In4GaAlAs6 (P3m1), +1.6% biaxial strain in the (0001) plane by PET-OMAD-S (machine-learned potential) → volume 27.0 Å³ per atom
potassium palladium bromide (K2PdBr4) (I4/mmm) by MACE-MPA-0 (machine-learned potential) → volume 33.1 Å³ per atom [experiment: K2PdBr4 (P4/mmm): volume = 33.79 Å³/atom (diffraction)]
AgSbV2O6 (R3) by DFT (PBE) → volume 13.2 Å³ per atom
rock-salt GeSe, +3% biaxial strain in the (001) plane by DFT (PBEsol) → volume 22.7 Å³ per atom [experiment: unstrained GeSe (Pnma): volume = 22.91 Å³/atom (diffraction)]
Ge3Si5C5Sn3 (P3m1), -1% uniaxial strain along [1-100] by rev-vdW-DF2 → volume 16.3 Å³ per atom
intermetallic AuIn2 (R3m), -0.75% uniaxial strain along [0001] by PET-OMAD-S (machine-learned potential) → volume 22.7 Å³ per atom [experiment: unstrained AuIn2 (Fm-3m): volume = 22.91 Å³/atom (diffraction)]
ZnGeO3 ilmenite, at 4.5 GPa by MACE-MPA-0 (machine-learned potential) → volume 10.1 Å³ per atom
intermetallic Ni3Al4 (C2/m), +1.2% biaxial strain in the (100) plane by EAM (force field) → volume 14.1 Å³ per atom
W3VS7Se (P3m1), +2% biaxial strain in the (0001) plane by PBE+D3(BJ) → volume 18.0 Å³ per atom
lead titanium tin oxide (Pb3Ti2SnO9) (P4/mmm), at 3 GPa by r2SCAN meta-GGA → volume 12.5 Å³ per atom
rubidium bismuth oxide (RbBiO3) (Pm-3m) by DFT (PBE) → volume 16.7 Å³ per atom
HfTiS4 (Cmmm), +1.5% biaxial strain in the (001) plane by DFT (PBE) → volume 21.8 Å³ per atom
strontium barium hafnium oxide (SrBaHf2O6) (P4/mmm) by SevenNet-l3i5 (machine-learned potential) → volume 14.5 Å³ per atom
yttrium scandium indium arsenide (YSc2InAs4) (I4/mmm) by DFT (PBE) → volume 22.9 Å³ per atom
perovskite LuCrO3, at 6 GPa by PET-OMat-S+D3(BJ) (machine-learned potential) (remark: not the ground state) → volume 10.4 Å³ per atom
cotunnite-type ZrO2 by PET-OMat-S (machine-learned potential) → volume 10.3 Å³ per atom [experiment: ZrO2 (P21/c): volume = 11.70 Å³/atom (diffraction)]